DFT results

TlMgInCl6 in P312; r²SCAN; average volume per atom: 29.3 Å^3/atom
SrMgAuSi2 in I-4m2; HSE06; average volume per atom: 20.5 Å^3/atom
rock salt ZrN, -1.2% strain applied along the [001] axis; PBEsol; average volume per atom: 11.7 Å^3/atom; vs experimental value: unstrained ZrN (Fm-3m): volume 11.99 Å³/atom (diffraction)
antiperovskite Sr3SnO in Pm-3m; SCAN; average volume per atom: 27.1 Å^3/atom
Ir10NiAg in I4/mmm; PET-OMat-S (machine-learned potential); average volume per atom: 14.5 Å^3/atom
Pd₄Sc₃Y in P4/mmm; PBEsol; average volume per atom: 18.3 Å^3/atom
CuNi in Pmma; r2SCAN+rVV10; average volume per atom: 10.8 Å^3/atom
Zr2PtNiGe2 in R3m; r²SCAN; average volume per atom: 18.2 Å^3/atom
CsCl-type ZnLu; r²SCAN; average volume per atom: 20.7 Å^3/atom; vs experimental value: volume 21.27 Å³/atom (diffraction)
ZnPt₄La in F4̄3m; PET-OMAD-S (machine-learned potential); average volume per atom: 18.1 Å^3/atom
ZnCd₃S₄ in P4̄m2; PBEsol; average volume per atom: 23.3 Å^3/atom
half-Heusler ZnLiAs in F4̄3m, -2% strain applied along the [110] axis; WC; average volume per atom: 16.9 Å^3/atom
AlAgS₂ in P4̄m2; ωB97X; average volume per atom: 21.6 Å^3/atom; vs experimental value: AlAgS2 (P3m1): volume 18.14 Å³/atom (diffraction)
Ra₂NaO₆I in Fm3̄m; HSE06; average volume per atom: 15.3 Å^3/atom
SnGe₂SeS₂ in Cm; r²SCAN (remark: doubtful: it relaxed to a cell whose proportions differ from the given one's by over 8%); average volume per atom: 23.8 Å^3/atom
Li3Y6Al2In in Immm; PET-OMat-S (machine-learned potential); average volume per atom: 24.9 Å^3/atom